Simulation summary

Calculations on Zr4TiZn (Cmmm) with HISS yield a density of states within about 0.2 eV of the Fermi energy of 0.788 states/eV per atom.
Calculations on the (10-10) surface of AlCHf2 MAX phase (#194) (t_film = 8.4 Å) with PET-MAD-S 1.6 (machine-learned potential) yield a surface energy σ of 2.62 J/m².
Calculations on a neutral Sn-on-Si antisite (site 2 of 2) in SnSi2Ge3 (P21) (24-atom cell) with DFT-PBEsol yield a density of states within about 0.4 eV of the Fermi energy of 0.111 states/eV per atom.
With GAM, we obtain for Ga2AlN2P (Imm2) a directional harmonic mean hole mass ⟨1/mh*⟩⁻¹ of 0.483 m0.
With DFT-PBEsol, we obtain for a (100) film of BeTl2SiTe4 (about 8 Å thick (on the ordered crystal's own axes)) an ionization potential of 5.32 eV.
Calculations on the In(Sr) defect in AlBaFO4Sr2 (#140) (1-in-8 replacement) with DFT-HSE06 yield a calculated largest eigenvalue gap in the neighborhood of the Fermi level of 2.814 eV, a calculated occupied-unoccupied gap of 1.298 eV and a total magnetic moment per cell of 1 μB.
Calculations on the N(O) defect in La3OSc (#166) (1-in-7 replacement) with DFT-PBEsol yield a substitution energy E_sub of 3.08 eV.
With DFT-PBEsol, we obtain for the neutral V(Ga) defect (5-fold site) in CaGa2PdPt (#129) (30-atom supercell, referenced to the pure elements) a formation enthalpy of 2.03 eV.
With DFT-HSE06, we obtain for the Pt(Ni) defect in AgNi2Sn4 (#166) (1-in-8 replacement) a substitution energy E_sub of -0.85 eV.
Calculations on the neutral V(Pt) defect (site 1 of 5) in Cu3Pt5 (#1) (supercell of 24 atoms, under copper-rich conditions) with PET-MAD-S 1.6 (machine-learned potential) yield a formation enthalpy of 1.18 eV.
With vdW-DF2, we obtain for the Bi(Te) defect in ordered ZnS0.75Te0.25 (#38) (1-in-4 replacement) (remark: doubtful) a total magnetic moment per cell of 0.260 μB and a largest atomic spin magnetic moment of 0.065 μB.
Calculations on the (11-20) surface of YHfN2 (R-3m) (9.8 Å film) with r²SCAN+SOC yield an electron work function of 2.84 eV.
With DFT-HSE06, we obtain for the Li(Cu) defect (next to 10 Cu and 2 Rh) in Cu8Rh (#139) (1-in-24 replacement) a density of states within about 0.4 eV of the Fermi energy of 0.279 states/eV per atom.
Calculations on the neutral V(N) defect in Ga2NP (#115) (32-atom supercell, referenced to the pure elements) with DFT-PBEsol yield a formation enthalpy of 2.78 eV.
With DFT-HSE06, we obtain for the (10-10) surface of LaRhSn (#189) (t_film = 6.4 Å) (remark: doubtful: it includes the strain energy of another functional's geometry) a surface energy σ of 1.08 J/m².
Calculations on the neutral V(Zn) defect in La6RhZn2 (#189) (27-site supercell) with DFT-r2SCAN yield a density of states within about 0.4 eV of the Fermi energy of 1.203 states/eV per atom.
With OFR2, we obtain for the neutral V(Al) defect (site 2 of 4) in Al4Pt2TiW (#25) (32-atom supercell, referenced to the pure elements) (remark: doubtful: it includes the strain energy of another functional's geometry) a formation enthalpy of 2.36 eV.
Calculations on Sc4Cu2ZnAl (R-3m) with PET-MAD-S 1.6 (machine-learned potential) yield a lowest optical phonon frequency at Γ (imaginary shown as negative) of 78.64 cm⁻¹.
With DFT-HSE06, we obtain for the (0 1 0) surface of GdO2 (#12) (t_film = 3.9 Å) an ionization potential of 5.64 eV.
With MACE-MPA-0 (machine-learned potential), we obtain for the (100) surface of VW2GeSi5 (Fmm2) (9.0 Å film) a surface energy σ of 1.77 J/m².
With DFT-HSE06, we obtain for the neutral Si(Mn) defect (site 1 of 2) in AuC2Mn4Si (#187) (32-atom supercell, referenced to the pure elements) (remark: doubtful: it includes the strain energy of another functional's geometry) a formation enthalpy of 1.35 eV.
With mBEEF, we obtain for BiCa2O4 (#227) a density of states within about 0.4 eV of the Fermi energy of 0.349 states/eV per atom.
Calculations on Mg6SSeTe4 (#5) with GLLB-SC (remark: doubtful) yield a directional harmonic mean hole mass ⟨1/mh*⟩⁻¹ of 0.620 m0.
With DFT-HSE06, we obtain for the (0 0 1) surface of CsGaHg2Se4 (#23) (t_film = 13.7 Å) a surface energy σ of 0.09 J/m².
Calculations on the Ge(Sn) defect in CaMgSn (#129) (1-in-8 replacement) with PET-OMat-S (machine-learned potential) yield a substitution energy E_sub of 0.08 eV.
When Pt3Ti (Pm-3m) is measured, the work function is 5.02 eV (single crystal, (111) face, ultraviolet photoelectron spectroscopy). Calculations on the (0001) surface of Ni3Ti-type Pt3Ti (t_film = 15.7 Å) with optB86b-vdW yield an electron work function of 5.43 eV.
Calculations on AgCu6InNi4Sn4 (#12) with DFT-PBEsol yield a ΔHf of -0.05 eV/atom.
Calculations on MgMn2F6 (R-3) with DFT-PBEsol yield a CBM effective mass of 0.58 m0.
Calculations on Mg2Se2Sn3Te3 (#71) with DFT-r2SCAN yield a ΔHf of -0.62 eV/atom.
Calculations on InSbTe2 (P21/m) with r²SCAN+rVV10 yield a bulk modulus of 35 GPa.
With DFT-PBEsol, we obtain for a neutral Ge vacancy (next to 3 Ge and 1 Sn) in Sn2Ge3 (Cm) (30-atom cell, Sn-rich) (remark: doubtful: a label or description may not fit the structure that was computed) a formation enthalpy of 1.00 eV.
With DFT (LDA), we obtain for the (1 1 0) surface of BaO8Ru2 (#12) (t_film = 9.4 Å) an electron work function of 5.69 eV.